Computed values

CaRh2GaSi in I4mm, at 5 GPa / r2SCAN+SOC / volume per atom 16.7 Å³/atom
RbK2NaBr4 in P2/m / TM / calculated energy band gap 4.27 eV
Ti3NbSb2P2 in P3m1, No. 156 / MS-B86bl / near-Fermi-level density of states (DOS, window half-width ≈ 0.2 eV) 0.415 states/eV per atom
calcium pyrotantalate (Ca2Ta2O7) in C2/m, No. 12 / r²SCAN / lowest optical phonon frequency at Γ (imaginary shown as negative) 69.53 cm⁻¹ / ε∞ (isotropic average) 3.204 / mean long-wavelength refractive index 1.790
half-Heusler SnAuMg / AM05+SOC / volume per atom 21.9 Å³/atom; vs experiment: volume = 21.95 Å³/atom (diffraction)
barium cuprate (BaCuO2) in Cmmm, No. 65 / r²SCAN / lattice parameter a 5.608 angstrom / lattice parameter b 5.611 angstrom / cell length c 3.831 angstrom / ρ_calc 6.416 g/cm3 / mean nearest-neighbour (NN) spacing 2.177 angstrom / mean nearest-neighbour (NN) distance of barium for a coordination number of 8 2.757 angstrom
AuCuGaAl in Cmme, on the lattice of IrCuGaAl / HSE06 / calculated energy band gap 0.00 eV
V4GaC2As in P-6m2 / r²SCAN / phonon contribution to the basal-plane electrical resistivity at room temperature 24.69 μΩ-cm / 300 K lattice-scattering resistivity along c 109.6 μΩ-cm / λep 0.438 / electronic mean free path ℓ at room temperature 4.747 nm